First-principles data

Crystal & Symmetry & System & Functional & Remark & Result & experimental value \\
\hline
tetragonal beryllium molybdate & I$\bar{4}$, tetragonal & - & DFT (PBEsol) & - & density 2.373 g/cm³; mean distance to the nearest neighbour 1.639 Å; lattice constant a 5.509 Å; lattice constant c 7.791 Å; mean distance from the Mo site to its 4 nearest neighbours 1.758 Å & - \\
delafossite CuRhO2 & R-3m & - & DFT (PBEsol) & - & density 7.136 g/cm³; mean distance to the nearest neighbour 1.877 Å; lattice constant a 3.072 Å; lattice constant c 16.95 Å; mean distance from the Rh site to its 6 nearest neighbours 2.037 Å & a = 3.08, c = 17.09 Å \\
antiperovskite MgCNi$_{3}$ & - & (001) in-plane biaxial strain of +1% & DFT (PBEsol) & - & density 6.482 g/cm³; mean distance to the nearest neighbour 2.046 Å; shortest distance from C to its first shell of neighbours 1.874 Å; longest distance from C to its first shell of neighbours 1.905 Å; strain normal to the (001) plane -0.625 % & - \\
Cu3Au-type AuAg$_{3}$ & - & - & DFT (PBEsol) & - & density 12.92 g/cm³; mean distance to the nearest neighbour 2.870 Å; lattice constant a 4.059 Å; mean distance from the Au site to its 12 nearest neighbours 2.870 Å & - \\
tetragonal HgCdSe$_{2}$ & P$\bar{4}$m2, tetragonal & - & DFT (r2SCAN) & - & density 6.674 g/cm³; mean distance to the nearest neighbour 2.664 Å; lattice constant a 4.365 Å; lattice constant c 6.149 Å; mean distance from the Hg site to its 4 nearest neighbours 2.681 Å & - \\
rock-salt lead(II) selenide & Fm$\bar{3}$m, cubic & uniaxial strain ε = +3% along [001] & DFT (PBEsol) & - & density 8.181 g/cm³; mean distance to the nearest neighbour 3.041 Å; shortest distance from Pb to its first shell of neighbours 3.041 Å; longest distance from Pb to its first shell of neighbours 3.140 Å; mean transverse strain -0.227 % & unstrained PbSe (Fm-3m): density 8.1 g/cm³ (300 K) \\
tetragonal HgZn$_{2}$SeTe$_{2}$ & I$\bar{4}$m2, tetragonal & - & DFT (PBEsol) & - & density 6.567 g/cm³; mean distance to the nearest neighbour 2.590 Å; lattice constant a 4.295 Å; lattice constant c 18.24 Å; mean distance from the Zn site to its 4 nearest neighbours 2.562 Å & - \\
MgCd2Se3 & P3m1 & - & DFT (PBEsol) & - & density 4.886 g/cm³; mean distance to the nearest neighbour 2.603 Å; lattice constant a 4.276 Å; lattice constant c 10.43 Å; mean distance from the Se site to its 4 nearest neighbours 2.616 Å & - \\
purple gold (AuAl$_{2}$) & - & - & DFT (PBEsol) & - & density 7.701 g/cm³; mean distance to the nearest neighbour 2.600 Å; lattice constant a 6.004 Å; mean distance from Al to its 4 nearest neighbours 2.600 Å & density 7.5 g/cm³ (C1), a = 6 Å (face-centred cubic) \\
rock-salt indium(III) phosphide & Fm$\bar{3}$m, cubic & - & DFT (PBEsol) & - & density 5.954 g/cm³; mean distance to the nearest neighbour 2.729 Å; lattice constant a 5.459 Å; mean distance from the P site to its 6 nearest neighbours 2.729 Å & InP (F-43m): density 4.81 g/cm³ \\
cubic sodium hydride & Fm$\bar{3}$m, cubic & - & DFT (PBEsol) & - & density 1.449 g/cm³; mean distance to the nearest neighbour 2.396 Å; lattice constant a 4.791 Å; mean distance from the Na site to its 6 nearest neighbours 2.396 Å & density 1.36 g/cm³ (298 K), a = 4.879 Å (fcc) \\
YC6 & Pm-3m & - & DFT (r2SCAN) & doubtful & density 3.999 g/cm³; mean distance from the C site to its 5 nearest neighbours 1.820 Å & - \\
rhombohedral LuRbSe$_{2}$ & R$\bar{3}$m, rhombohedral & - & DFT (PBEsol) & - & density 6.085 g/cm³; mean distance to the nearest neighbour 2.954 Å; lattice constant a 4.097 Å; lattice constant c 23.56 Å; mean distance from the Se site to its 3 nearest neighbours 2.815 Å & a = 4.129, c = 23.614 Å (153 K, X-ray diffraction) \\
TaVW2 & P4/mmm & - & DFT (PBEsol) & - & density 16.14 g/cm³; mean distance to the nearest neighbour 2.716 Å; lattice constant a 4.429 Å; lattice constant c 3.144 Å; mean distance from the V site to its 8 nearest neighbours 2.716 Å & - \\
B1 sodium fluoride & - & (001) in-plane biaxial strain of +0.5% & DFT (PBEsol) & - & density 2.760 g/cm³; mean distance to the nearest neighbour 2.318 Å; shortest distance from F to its first shell of neighbours 2.318 Å; longest distance from F to its first shell of neighbours 2.334 Å; strain normal to the (001) plane -0.211 % & unstrained NaF (Fm-3m): density 2.79 g/cm³ (293 K) \\
tetragonal CoSc$_{2}$ & I4/mcm, tetragonal & - & DFT (PBEsol) & - & density 4.616 g/cm³; mean distance to the nearest neighbour 2.674 Å; lattice constant a 6.214 Å; lattice constant c 5.547 Å; mean distance from the Sc site to its 15 nearest neighbours 3.136 Å & a = 6.377, c = 5.618 Å (X-ray diffraction) \\